We ran r2SCAN+U+rVV10 on C6 F12 Fe1 O6 Sb2 (space group P4/mnc) and found that its atomic volume is 14.2 A^3/atom. When BaLaThCu2AuBi4 (space group Cc) is calculated with r2SCAN+rVV10, the atomic volume is 26.8 A^3/atom. When BN (F-43m) is measured, the volume is 5.91 Å³/atom (diffraction). When boron nitride (BN) (space group P4_2/mmc) is calculated with r²SCAN, the atomic volume is 10.8 A^3/atom. In experiments on V2C (Pbcn), the volume is 10.99 Å³/atom (diffraction). We ran r²SCAN on vanadium hemicarbide (V2C) (space group P4_2/mnm) and found that its atomic volume is 11.0 A^3/atom. When B2 Mo1 Ni1 (space group Pnma) is calculated with r²SCAN, the atomic volume is 9.1 A^3/atom. When Pd1 S1 Se1 (space group P2_12_12_1) is calculated with r2SCAN+rVV10, the atomic volume is 20.6 A^3/atom. We ran r2SCAN+rVV10 on Cs2 Hg1 Si1 Te4 (space group Fddd) and found that its atomic volume is 40.3 A^3/atom. We ran r2SCAN+rVV10 on Al1 As4 Ga1 Hg1 Si1 (space group I-4) and found that its atomic volume is 23.1 A^3/atom.